First-principles data

Calculations on 2H-AgAlO2 with SCAN+rVV10 yield a computed band gap of 1.88 eV. Experiment gives AgAlO2 (Pna21) an optical gap of 2.8 eV (give or take 0.1, at an unstated temperature, by diffuse reflectance, on a powder). Calculations on AgCu2AsS4 (I-42m) with GGA-PBEsol yield a formation energy of -0.20 eV/atom. With LC-ωPBE+SOC, we obtain for Ruddlesden–Popper Sr4Ti3O10 (under biaxial strain of +0.5% in the (001) plane) a computed band gap of 8.64 eV. As measured, Sr4Ti3O10 (I4/mmm) has a band gap of 3.39 eV (film, 49.3 nm, in the basal plane, ellipsometry and reflectivity). Calculations on Os2O5 (No. 12) with GGA-PBEsol (remark: without LO-TO splitting) yield a highest zone-center phonon frequency of 867 cm-1.